Simulation summary

compound; symmetry; case; experimental value; method; remark; result
Mg2Cd3SSe4; #44; -; -; r²SCAN+rVV10; -; "calculated max. energy gap near E_F 1.793 eV; calculated energy gap between occupied and unoccupied states 1.793 eV"
MoOCl4; #79; -; -; HSE06+D3(BJ); -; "calculated max. energy gap near E_F 2.230 eV; calculated energy gap between occupied and unoccupied states 2.230 eV"
Bi2OS2; #129; Te-for-S substitution (4-fold site), doped with 25% tellurium; Bi2OS2 (P4/nmm): optical gap = 0.99 eV (from a Tauc plot that assumes a direct transition, at an unstated temperature, by diffuse reflectance, on a powder); rev-vdW-DF2; doubtful; "calculated max. energy gap near E_F 0.623 eV; calculated energy gap between occupied and unoccupied states 0.623 eV"
Zn8SSe7; #156; neutral Se monovacancy (site 7 of 7), 48-atom supercell; -; DFT-HSE06; -; "calculated max. energy gap near E_F 2.446 eV; calculated energy gap between occupied and unoccupied states 2.446 eV"
GaAl4P2Sb3; #8; Se-for-Sb substitution (next to 2 Al and 2 Ga), 1 of 9 replaced; -; mBJ; -; "calculated max. energy gap near E_F 1.162 eV; calculated energy gap between occupied and unoccupied states 0.000 eV"
perovskite LaLuO3; -; S-for-O substitution (4-fold site), 1 of 24 replaced; LaLuO3 (Pnma): optical gap = 5.6 eV (at an unstated temperature, on a single crystal); HISS; -; "calculated max. energy gap near E_F 6.395 eV; calculated energy gap between occupied and unoccupied states 6.395 eV"
Sb2VO5; #2; Ge-for-Sb substitution, 1 of 8 replaced; -; RS-DDH; doubtful; "calculated max. energy gap near E_F 1.236 eV; calculated energy gap between occupied and unoccupied states 1.236 eV"
Mg3Cd3Se5Te; #156; -; -; DFT-HSE06; -; "calculated max. energy gap near E_F 1.369 eV; calculated energy gap between occupied and unoccupied states 1.369 eV"
SiSn; #156; Pb-for-Sn substitution (site 1 of 4), 1 of 16 replaced; -; DFT-r2SCAN; -; "calculated max. energy gap near E_F 0.326 eV; calculated energy gap between occupied and unoccupied states 0.326 eV"
orthorhombic AgCNS; -; In-for-Ag substitution, 1 of 8 replaced; AgCNS (C2/c): band gap = 3.4 eV (powder, nanostructure, diffuse reflectance); TPSSh; -; "calculated max. energy gap near E_F 3.453 eV; calculated energy gap between occupied and unoccupied states 3.453 eV"
γ-GaSe; -; -; band gap = 2.0 eV; HSEsol; -; "calculated max. energy gap near E_F 1.504 eV; calculated energy gap between occupied and unoccupied states 1.504 eV"
Li2H6PtO6; P-3; Cd substituting for Li, 1 in 6; -; DD-r²SCANH; -; "calculated max. energy gap near E_F 3.509 eV; calculated energy gap between occupied and unoccupied states 0.000 eV; total magnetization of the cell 0.968 Bohr magnetons; largest local spin magnetic moment μ_spin 0.224 Bohr magnetons"
Ga3AlSb4; #6; -; -; TM; -; "calculated max. energy gap near E_F 0.318 eV; calculated energy gap between occupied and unoccupied states 0.318 eV"
CaFeSbO5; #15; Mn-for-Fe substitution, 1 of 4 replaced; -; DFT-HSE06; -; "calculated max. energy gap near E_F 2.791 eV; calculated energy gap between occupied and unoccupied states 2.791 eV; total magnetization of the cell 1 Bohr magnetons; largest local spin magnetic moment μ_spin 3.970 Bohr magnetons"
PtSSe; -; Cl-for-Se substitution in a sheet, 1 of 12 replaced; -; AM05; -; calculated max. energy gap near E_F 1.253 eV
PbCd3SSe3; #25; neutral antisite Se on the Pb sublattice, 32-atom supercell; -; DD-r²SCANH; -; "calculated max. energy gap near E_F 2.190 eV; calculated energy gap between occupied and unoccupied states 2.190 eV"